- monoclinic FeOCl·H2O (space group P2_1): r²SCAN+rVV10 theoretical electronic band gap 2.38 eV
- rhombohedral ZnCN2 (space group R-3m): HSE theoretical electronic band gap 3.43 eV; vs lab value: ZnCN2 (I-42d): band gap 4.32 eV (indirect gap)
- orthorhombic Cu5Ni2O8 (copper nickel oxide) (space group Immm): r²SCAN theoretical electronic band gap 0.00 eV
- SrZnPF (space group P4/nmm): HSE theoretical electronic band gap 1.71 eV
- rhombohedral Fe3Nb3SbTe3 (space group R3m): HSE theoretical electronic band gap 0.80 eV
- orthorhombic CsKSe (cesium potassium selenide) (space group Pnma): HSE theoretical electronic band gap 2.99 eV
- monoclinic AlBO3 (space group P2_1/c): r²SCAN0 theoretical electronic band gap 9.90 eV
- tetragonal Ba3TiO5 (barium titanium oxide) (space group I4/mcm): r²SCAN theoretical electronic band gap 3.18 eV
- tetragonal Li2ZrWN4 (lithium zirconium tungsten nitride) (space group I-4): HSE theoretical electronic band gap 3.00 eV
- monoclinic Ba2Cu2ThSe5 (barium copper thorium selenide) (space group C2/m): DD-r²SCANH with spin-orbit coupling theoretical electronic band gap 1.68 eV
- orthorhombic CsIOCl2 (space group Pba2): HSE theoretical electronic band gap 2.22 eV
- AgAsSe2 (space group Cc): r²SCAN theoretical electronic band gap 0.23 eV; vs lab value: AgAsSe2 (rocksalt (B1), Fm-3m): band gap 0.9 eV
- CoMnS2 (space group I-42d): HSE theoretical electronic band gap 2.31 eV
- Cs3Ca2Cl7 (space group I4/mmm): DD-r²SCANH with spin-orbit coupling theoretical electronic band gap 8.59 eV
- cubic SrMoF6 (strontium molybdenum fluoride) (space group Fm-3m): HSE theoretical electronic band gap 2.27 eV
- tetragonal KInS2 (potassium indium sulfide) (space group I4/mcm): HSEsol theoretical electronic band gap 3.25 eV
- NaYSnS4 (space group P4122): r²SCAN theoretical electronic band gap 1.96 eV
- TmPd4In3 (space group R-3m): GGA-PBE (remark: 4f levels left out) theoretical electronic band gap 0.00 eV
- tetragonal FeSbO4 (space group I4_1md): PBE0 theoretical electronic band gap 3.60 eV
- tetragonal intermetallic YCo2 (space group I4_1/amd): r²SCAN theoretical electronic band gap 0.00 eV; vs lab value: YCo2 (Fd-3m): band gap 0 eV (a metal, no gap)
- cubic Ra3SiO5 (space group P-43m): HSE theoretical electronic band gap 3.66 eV
- orthorhombic KAsO3 (space group C222_1): HSE theoretical electronic band gap 5.48 eV
- ferroelectric KH2PO4: r²SCAN+rVV10 theoretical electronic band gap 6.29 eV; vs lab value: KH2PO4 (I-42d): optical gap 7.0 eV (approximate one-photon absorption edge)
- tetragonal Mn4Ir6P (manganese iridium phosphide) (space group I4/mmm): r²SCAN theoretical electronic band gap 0.00 eV